GGA-PBE gives Li3TlTe3 (Pm-3m, cubic) a compression modulus of 27 GPa.
GGA-PBE predicts that WC-type molybdenum mononitride has a compression modulus of 348 GPa. Measurements on MoN (hexagonal delta, P63mc) find a bulk modulus of 335 GPa (powder, synchrotron XRD in diamond-anvil cell).
Stillinger-Weber (force field) gives Hg5SeTe4 (R3m) a compression modulus of 44 GPa.
optB88-vdW predicts that NiAs-type platinum monobismuthide has a compression modulus of 99 GPa.
vdW-DF-cx predicts that dirhodium phosphide (Fm-3m, cubic) has a compression modulus of 240 GPa.
MACE-MPA-0 (machine-learned potential) gives FeMnCuNi (Pmmm, orthorhombic) (remark: not the ground state) a compression modulus of 151 GPa.
GGA-PBE predicts that CaZrAg2Pb2 (P-62m, hexagonal) has a compression modulus of 62 GPa.
PET-OMat-S (machine-learned potential) predicts that HfZrAs3Se (P4mm, tetragonal) has a compression modulus of 110 GPa.
PET-OMat-S+D3(BJ) (machine-learned potential) predicts that Mo4Se5Te3 (P3m1, trigonal) has a compression modulus of 50 GPa.
PW91 predicts that WZ aluminum arsenide has a compression modulus of 68 GPa. Measurements on AlAs (F-43m) find a bulk modulus of 74 GPa (X-ray diffraction in a diamond anvil cell).
PET-OMat-S (machine-learned potential) gives Co2PtAl (Pmmm) a compression modulus of 173 GPa.
PET-OMat-S (machine-learned potential) gives Mn2Co5Pt3 (P3m1, trigonal) a compression modulus of 179 GPa.
SevenNet-l3i5 (machine-learned potential) gives GeSb2O6 (R3, rhombohedral) a compression modulus of 63 GPa.
MACE-MPA-0 (machine-learned potential) predicts that tantalum diboride (P63/mmc, hexagonal) has a compression modulus of 338 GPa. In experiments on TaB2 (AlB2-type hexagonal, P6/mmm), the bulk modulus is 336.3 GPa (powder, equation of state from high-pressure X-ray diffraction).
MACE-MPA-0 (machine-learned potential) predicts that CaLa2HfZn4 (R-3m, rhombohedral) has a compression modulus of 50 GPa.
PET-OMat-S+D3(BJ) (machine-learned potential) predicts that In4Se3S (P3m1) has a compression modulus of 27 GPa.
PET-OMat-S (machine-learned potential) gives Ba2RuTaO6 (P4/mmm) a compression modulus of 158 GPa.
MACE-MPA-0 (machine-learned potential) gives IrAgCuAl9 (P4mm, tetragonal) a compression modulus of 104 GPa.
GGA-PBE predicts that Al2PSb (P-4m2, tetragonal) has a compression modulus of 63 GPa.
PET-OMat-S (machine-learned potential) gives CdNiSi2O6 (C2/c, monoclinic) a compression modulus of 96 GPa.
PET-OMAD-S+D3(BJ) (machine-learned potential) gives SnGeSiN4 (Pm) a compression modulus of 156 GPa.
GGA-PBE gives SC16 gallium arsenide a compression modulus of 59 GPa. Experimentally, GaAs (zincblende, F-43m) has a bulk modulus of 75.5 GPa (300 K).
PET-OMAD-S (machine-learned potential) predicts that Hf2CSi (R-3m, rhombohedral) has a compression modulus of 156 GPa.
r²SCAN gives palladium monosilicide (Pmmn, orthorhombic) a compression modulus of 165 GPa.